DFT results

monoclinic LiYO<sub>2</sub>
functional: DFT (PBE)
lattice constant a: 6.248 Å
lattice constant b: 6.130 Å
lattice constant c: 6.347 Å
measured: a = 6.116, b = 6.189, c = 6.197 Å (structure determination, on the paper's own axes)

MgAl, (11-20)-cut slab, about 9 Å thick ({110} on the underlying cubic axes), with In for the outermost Mg
functional: DFT (PBE)
work function: 3.98 eV